We ran DD-r2SCANH on NaCaTiBiO6 (space group F-43m, #216) and found that its calculated band gap is 3.21 eV.
We ran HSE06 on Mg2Cr2O7 (space group C2/m) (spins parallel) and found that its calculated band gap is 1.08 eV.
When Sc3Ag3Te2Se4 (space group C2/m, #12) (under +3.38% shear between [001] and [010]) is calculated with HSE06, the calculated band gap is 1.23 eV.
We ran r2SCANh on RbLaS2 (space group P63/mmc, #194) (lattice fixed to that of RbYbS2) and found that its calculated band gap is 3.06 eV. In experiments on RbLaS2 (R-3m), the band gap is 3.84 eV (doped, band edge in photoluminescence excitation).
We ran MVS on calcium pyrotantalate (space group Fd-3m, #227) (uniaxially strained by +1% along [110]) and found that its calculated band gap is 3.01 eV.
We ran WC on Ca3Mn2CoRu3Sb6 (space group F222, #22) (remark: doubtful) and found that its calculated band gap is 0.00 eV.
We ran HSEsol on MnNi7 (space group Fm-3m, #225) (pressurized to 16 GPa) and found that its calculated band gap is 0.00 eV.
We ran HSE06 on B4AlP3As2 (space group Imm2, #44) and found that its calculated band gap is 1.32 eV.
We ran PBEsol on chalcopyrite copper aluminum diselenide (under uniaxial strain of +1% in the [001] direction, other dimensions fixed) and found that its calculated band gap is 0.91 eV. Experimentally, unstrained CuAlSe2 (chalcopyrite, I-42d) has a band gap of 2.67 eV (298 K).
When CdAl2SnO6 (space group P-3m1) (-1% biaxial strain in the (0001) plane) is calculated with PBEsol+D3, the calculated band gap is 0.00 eV.
We ran rSCAN on Co4Sb4SeS3 (space group R3) and found that its calculated band gap is 0.78 eV.
When HfWO5 (space group Cm, #8) is calculated with HSE06, the calculated band gap is 2.16 eV.
We ran r2SCAN on Na4Si3Ge (space group Pmm2, #25) and found that its calculated band gap is 0.00 eV.
When Sn2Ge3Se5 (space group Immm) (+3% biaxial strain in the (001) plane, other dimensions held) is calculated with r2SCAN, the calculated band gap is 0.00 eV. As measured, Sn0.40Ge0.60Se (Pnma) has a band gap of 1.05 eV (nanostructure, diffuse reflectance).
When ZrTaSnS6 (space group Cm) (+1% biaxial strain in the (001) plane, other dimensions held) is calculated with TM, the calculated band gap is 0.00 eV.
When C6Cl4BrNO (space group P21, #4) is calculated with optB88-vdW, the calculated band gap is 0.82 eV.
When wurtzite CdO (space group P63mc) (+2% uniaxial strain along [11-20], other dimensions held) is calculated with HSE06, the calculated band gap is 1.10 eV. In the lab, unstrained CdO (Fm-3m) shows an optical gap of 2.5 eV.
When Na2ZnSiSe4 (space group I-4) (at 4 GPa) is calculated with CAM-B3LYP, the calculated band gap is 5.94 eV.
When WOs2Ni (space group P4/mmm, #123) is calculated with r2SCAN-L, the calculated band gap is 0.00 eV.
When Co3Zn2 (space group P4/mmm) is calculated with PBEsol, the calculated band gap is 0.00 eV.
When LaFeSi (space group P4/nmm) (+3% biaxial strain in the (100) plane) is calculated with r2SCAN, the calculated band gap is 0.00 eV.
We ran HSE06 on HgMg2Zn2SeTe4 (space group Cm, #8) ((010) biaxial strain, ε = +1%) and found that its calculated band gap is 1.06 eV.
When C10H6Br2N2O4 (space group P-1, #2) (pressurized to 2 GPa) is calculated with r2SCAN+D3(BJ), the calculated band gap is 1.47 eV.
When Mn5V3 (space group Cmmm) is calculated with AM05 (remark: doubtful), the calculated band gap is 0.00 eV.
When C9H8BrNO2 (space group P-1, #2) is calculated with r2SCANh, the calculated band gap is 2.79 eV.
We ran PBEsol on Cd3Al2P4 (space group C2/c) and found that its calculated band gap is 1.09 eV.
We ran HSE06@PBE on La2Y3LuO9 (space group P3m1) (-1.2% uniaxial strain along [0001]) and found that its calculated band gap is 5.72 eV.
We ran r2SCAN on Na2PtC6N6 (space group P-31m, #162) ((0001) biaxial strain, ε = +1%) and found that its calculated band gap is 5.91 eV.
When Ti8Pt (space group I4/mmm, #139) is calculated with SCAN+rVV10, the calculated band gap is 0.00 eV.
When Mn2SiGe (space group P21, #4) ((001) biaxial strain, ε = -1.6%) is calculated with HSE06, the calculated band gap is 0.00 eV.
We ran DD-r2SCANH on Cs2Ca2H2Cl3F (space group Fmmm, #69) and found that its calculated band gap is 6.47 eV.
When Si4Ge3Sn (space group Amm2, #38) (pressurized to 1 GPa) is calculated with optB88-vdW, the calculated band gap is 0.00 eV.